compound & symmetry & system & expt. & method & remark & result \\
\hline
CN₃Nb₄ & Cmmm, #65 & strained +3% in shear between [001] and [100] & - & r2SCAN & - & density of states within about 0.2 eV of the Fermi level 0.373 states/eV per atom; energy relative to the unstrained cell 6.819 meV/atom; shear stress 6.871 GPa \\
AuGa₂Zn₂ & Ccc2, #37 & - & - & PBEsol+D3(BJ) & - & density of states within about 0.2 eV of the Fermi level 0.310 states/eV per atom \\
HfZrNbTe6 & P3m1 & - & - & vdW-DF2 & - & density of states within about 0.2 eV of the Fermi level 0.491 states/eV per atom \\
HfZrTaSe6 & - & sheet & - & PBEsol & doubtful & density of states within about 0.2 eV of the Fermi level 0.422 states/eV per atom \\
orthorhombic nickel monogermanide & Pnma, #62 & -1% (010) biaxial strain & - & rev-vdW-DF2 & - & density of states within about 0.2 eV of the Fermi level 0.311 states/eV per atom \\
BaAl4 & I4/mmm & at 1 GPa & - & SCAN & - & density of states within about 0.2 eV of the Fermi level 0.248 states/eV per atom \\
AgCoGe₂ & Pmn2₁, #31 & - & - & r2SCAN+rVV10 & - & density of states within about 0.2 eV of the Fermi level 0.372 states/eV per atom \\
FeB-type titanium monoboride & - & -0.5% (001) biaxial strain & - & LDA & - & density of states within about 0.2 eV of the Fermi level 0.503 states/eV per atom; energy relative to the unstrained cell 1.253 meV/atom; mean in-plane stress, positive in tension -2.915 GPa \\
Ge9C & Cm & +3% biaxial strain in the (010) plane, other dimensions held & - & r2SCAN & - & density of states within about 0.2 eV of the Fermi level 0.058 states/eV per atom \\
vanadium-gallium & P6₃/mmc, #194 & - & - & PBE & - & density of states within about 0.2 eV of the Fermi level 1.426 states/eV per atom; spin polarisation near the Fermi level -3.08 %; largest spin moment on one atom 0.343 μB \\
Co₂FN & P4̄m2, #115 & - & - & r2SCAN & doubtful & density of states within about 0.2 eV of the Fermi level 0.340 states/eV per atom \\
As₃Mo₄P₂W & Cm, #8 & +2% (010) biaxial strain & - & PBE & - & density of states within about 0.2 eV of the Fermi level 0.473 states/eV per atom; energy relative to the unstrained cell 14.77 meV/atom; mean in-plane stress, positive in tension 7.602 GPa \\
fluorite-type Al₂Cu & - & - & - & PBE & - & density of states within about 0.2 eV of the Fermi level 0.285 states/eV per atom; mean Fermi velocity 11.44 10⁵ m/s; energy relative to the I4/mcm structure -25.39 meV/atom \\
GePd₄Si₃ & Pm, #6 & - & - & PBEsol & - & density of states within about 0.2 eV of the Fermi level 0.244 states/eV per atom \\
Cu₃Ni₃Sn₂ & Pm, #6 & under uniaxial strain of +1.5% in the [001] direction, other dimensions fixed & - & PBEsol & - & density of states within about 0.2 eV of the Fermi level 0.517 states/eV per atom; energy relative to the unstrained cell 1.892 meV/atom; uniaxial stress, positive in tension 3.175 GPa \\
PtSSe₃V & P3m1, #156 & - & - & rev-vdW-DF2 & - & density of states within about 0.2 eV of the Fermi level 0.480 states/eV per atom; spin polarisation near the Fermi level 75.90 %; largest spin moment on one atom 1.354 μB \\
AlGaNi₆ & P4/mmm, #123 & pressure: 4.5 GPa & - & PBE & - & density of states within about 0.2 eV of the Fermi level 0.770 states/eV per atom; spin polarisation near the Fermi level -48.89 %; largest spin moment on one atom 0.266 μB \\
NiPt₂Ru & P4/mmm, #123 & -2.4% [110] uniaxial strain & - & SCAN & - & density of states within about 0.2 eV of the Fermi level 1.310 states/eV per atom; energy relative to the unstrained cell 11.83 meV/atom; uniaxial stress, positive in tension -12.09 GPa \\
praseodymium cuprate & I4/mmm, #139 & strained +2.4% in shear between [100] and [001] & unstrained Pr2CuO4 (I4/mmm): ordered moment = 0.4 μB (for Cu, neutron diffraction) & PBEsol & - & density of states within about 0.2 eV of the Fermi level 1.934 states/eV per atom; spin polarisation near the Fermi level 96.32 %; largest spin moment on one atom 1.687 μB; energy relative to the unstrained cell 0.925 meV/atom; shear stress 0.949 GPa \\
FePrS₃ & Pm3̄m, #221 & - & - & PBEsol & - & density of states within about 0.2 eV of the Fermi level 2.624 states/eV per atom; spin polarisation near the Fermi level 48.53 %; largest spin moment on one atom 2.227 μB \\
Ge₂Ni₂Sr & I4/mmm, #139 & - & - & WC & - & density of states within about 0.2 eV of the Fermi level 0.633 states/eV per atom \\
AlNb₃PtTa₃ & R3, #146 & +0.75% (0001) biaxial strain & - & LAK & - & density of states within about 0.2 eV of the Fermi level 1.087 states/eV per atom \\
Hf₂S₅TeZr & P3m1, #156 & - & - & LDA & - & density of states within about 0.2 eV of the Fermi level 0.165 states/eV per atom \\
niobium monophosphide & P6̄m2, #187 & +1% (0001) biaxial strain & - & WC & - & density of states within about 0.2 eV of the Fermi level 0.284 states/eV per atom; mean Fermi velocity 3.179 10⁵ m/s \\
O₆Ru₃V & R3, #146 & - & - & PBE & doubtful & density of states within about 0.2 eV of the Fermi level 0.700 states/eV per atom \\
Co₃Fe₂Ni₂Pd & Pmm2, #25 & - & - & PBE & - & density of states within about 0.2 eV of the Fermi level 0.780 states/eV per atom; spin polarisation near the Fermi level -59.05 %; largest spin moment on one atom 2.839 μB \\
IrAl & Pm-3m & on the lattice of NiAl & - & r2SCAN & doubtful & density of states within about 0.2 eV of the Fermi level 0.159 states/eV per atom; mean Fermi velocity 5.968 10⁵ m/s \\
cubic Laves phase Al₂Ca & - & - & - & PBEsol & - & density of states within about 0.2 eV of the Fermi level 0.474 states/eV per atom \\
AsGaInN & R3m, #160 & strained +4.5% in shear between [0001] and [11̄00] & - & PW91+SOC & doubtful: the k-mesh, or the interpolation on it, may be too coarse & density of states within about 0.2 eV of the Fermi level 0.100 states/eV per atom \\
CHf₃N₃Zr & R3m, #160 & -1% [0001] uniaxial strain & - & PBEsol & - & density of states within about 0.2 eV of the Fermi level 0.290 states/eV per atom \\
NaCl-type lanthanum monoantimonide & - & (001) plane strained biaxially by +1.5%, remaining dimensions unchanged & - & r2SCAN & doubtful & density of states within about 0.2 eV of the Fermi level 0.061 states/eV per atom \\
Ga₃S₄Sb & I4/mmm, #139 & -4.5% (001) biaxial strain & - & r2SCAN & doubtful & density of states within about 0.2 eV of the Fermi level 0.305 states/eV per atom \\